Q: What does PET-OMAD-S (machine-learned potential) give for D019 Ti₃Ga [P6₃/mmc]?
A: The elastic tensor component C44 is 73.44 GPa, the maximum zone-centre phonon frequency ω_max of the modelled cell is 274.7 cm-1, the Poisson's ratio νH in the Hill approximation is 0.304, the polycrystalline longitudinal elastic wave velocity vl is 6.043 km/s, the transverse elastic wave velocity in the polycrystal is 3.204 km/s and the Debye temperature (elastic) is 425.6 K.
When it is measured, the Debye temperature is 430 K (polycrystal, calorimetric, specific heat).